{"formula": "dolomite C2CaMgO6", "xc": "DFT-PBE", "cell volume per atom [Å³/atom]": 11, "experimental value": "volume = 10.65 Å³/atom (diffraction)"}